Calculated properties

DFT-PBEsol run on orthorhombic RuRh₂Sr₂ (space group Immm) finished: volume = 22 A^3/atom
PBEsol+DMFT run on tetragonal SnFeY (space group P4/nmm), lattice parameters set to YFeGe values finished: calculated band gap = 0.0 eV
vdW-DF2 run on monoclinic Ag₂Sb₂MnSe₆ (space group C2), C2 ordered phase, 44% dissimilar pairs finished: near-Fermi-level density of states (DOS, window half-width ≈ 0.4 eV) = 0.390 states/eV per atom, spin polarization near E_F = 41.16 %, maximum spin magnetic moment on a single atom = 3.967 μ_B
GAM run on Co2Al3 (space group P-3m1) finished: volume = 14 A^3/atom
hybrid DFT (HSE06) run on Sc2CuGa3 (space group P3m1) finished: calculated band gap = 0.0 eV
DFT-PBEsol run on rhombohedral CuGeF₆ (space group R3̄) finished: E_form = -2.1 eV/atom
r2SCAN+rVV10 run on monoclinic CdSr₂O₂I₂ (space group C2/m) finished: S-wave velocity of the polycrystalline material = 1.832 km s⁻¹, θ_D from the mean sound velocity = 207.2 K
DFT (LDA) run on orthorhombic Cu₃Pt₅ (space group Cmmm) finished: near-Fermi-level density of states (DOS, window half-width ≈ 0.2 eV) = 0.855 states/eV per atom
DFT-PBEsol run on cubic NaIO₃ (space group Pm3̄m) finished: crystallographic density D_x = 4.718 g/cm3, mean nearest-neighbour distance = 2.228 Å, a = 4.114 Å, mean bond length between the I site and its 6 nearest neighbours = 2.057 Å [measured: NaIO3 (Pnma): density 4.28 g/cm³]
hybrid DFT (HSE06) run on cubic TaBaO₃ (space group Pm3̄m), lattice parameters set to BaPuO₃ values finished: calculated band gap = 0.0 eV
MACE-MPA-0 (machine-learned potential) run on CsCoS2 (space group R3m), on the lattice of CsIrS2 finished: second-order elastic constant C44 = 21.40 GPa, Poisson's ratio (Hill) = 0.212, v_L (polycrystal) = 3.963 km s⁻¹, S-wave velocity of the polycrystalline material = 2.397 km s⁻¹, θ_D from the mean sound velocity = 276.0 K
B3LYP run on HfTiSnS6 (space group P3m1) finished: calculated lowest direct bandgap = 1.743 eV
DFT (r2SCAN) run on tetragonal AlPt₁₂Fe₃ (space group P4/mmm), +2.25% biaxial strain in (001), no Poisson relaxation finished: near-Fermi-level density of states (DOS, window half-width ≈ 0.4 eV) = 0.693 states/eV per atom, spin polarization near E_F = -2.75 %, maximum spin magnetic moment on a single atom = 3.592 μ_B
GAM run on L10 FePt (space group P4/mmm) (remark: not the ground state) finished: magnetization M = 0.0 μ_B/atom [measured: net moment 1.7 μB/atom]
DFT-PBEsol run on β1-Ni₃Si finished: near-Fermi-level density of states (DOS, window half-width ≈ 0.2 eV) = 0.553 states/eV per atom, average Fermi velocity = 1.504 10⁵ m/s
DFT-PBEsol run on orthorhombic Ba₄PI₅ (space group Immm) (remark: doubtful) finished: electron effective mass = 0.48 m_e
TASK run on rhombohedral LuAsO₃ (space group R3m) finished: electron effective mass = 1.04 m_e
rVV10 run on orthorhombic CS₂ (space group Pnma) finished: volume = 25 A^3/atom
DFT (r2SCAN) run on triclinic Hg₂CdZn₂Se₂Te₃ (space group P1), P1 ordered phase, 59% dissimilar pairs finished: hole effective mass (harmonic mean over directions) = 0.159 m_e
DFT (LDA) run on trigonal TiHf₂Se₃Te₃ (space group P3m1) (remark: doubtful: it includes the strain energy of another functional's geometry) finished: E_form = -1.0 eV/atom
r2SCAN+rVV10 run on orthorhombic PbSe (space group Cmcm) (remark: doubtful) finished: electron effective mass = 0.15 m_e [measured: PbSe (Fm-3m): electron mass 0.3 m_e (density-of-states)]
PET-MAD-S 1.6 (machine-learned potential) run on MgZr4N5 (space group Immm) finished: E_form = -1.9 eV/atom
PET-MAD-S 1.6 (machine-learned potential) run on In2AlGa5P6As2 (space group Pm) finished: volume = 22 A^3/atom
MACE-MPA-0 (machine-learned potential) run on monoclinic ordered In₂S₀.₅Te₂.₅ (space group C2/m) finished: E_form = -0.3 eV/atom
DFT (r2SCAN) run on SrHOF (space group P63mc) finished: electron effective mass = 0.50 m_e
DFT (r2SCAN) run on Nb2MoCo (space group P4/mmm) finished: magnetization M = 0.3 μ_B/atom
DFT (r2SCAN) run on orthorhombic ordered Sn₂.₅Si₁.₅Pb (space group Imm2), lattice parameters set to Sn₅Ge₂Si₃ values finished: mean nearest-neighbour distance = 2.584 Å, mean bond length between the Pb site and its 4 nearest neighbours = 2.790 Å
HSE06+BSE run on rhombohedral SrPbSbBr (space group R3m) finished: median energy of optical excitations = 3.242 eV
SCAN run on TaIr (space group Pm-3m) finished: volume = 16 A^3/atom [measured: TaIr (Pmma): volume 15.47 Å³/atom (diffraction)]
hybrid DFT (HSE06) run on tetragonal SnPu₃ (space group P4mm) finished: calculated band gap = 0.0 eV
PET-OMat-S (machine-learned potential) run on monoclinic Sn₂CuSb₃ (space group Cc), at a pressure of 2 GPa finished: volume = 31 A^3/atom
DFT (r2SCAN) run on monoclinic SnPb₇S₆Se₂ (space group P2/m) (remark: doubtful) finished: electron effective mass = 0.16 m_e